Computed values

| Compound | Symmetry | System | Method | Atomic volume [Å³/atom] | experiment |
|---|---|---|---|---|---|
| SrRuO3 | I4/mcm | under 3 GPa pressure | SevenNet-l3i5 (machine-learned potential) | 12.3 | SrRuO3 (Pnma) at ambient pressure: volume = 12.08 Å³/atom (diffraction) |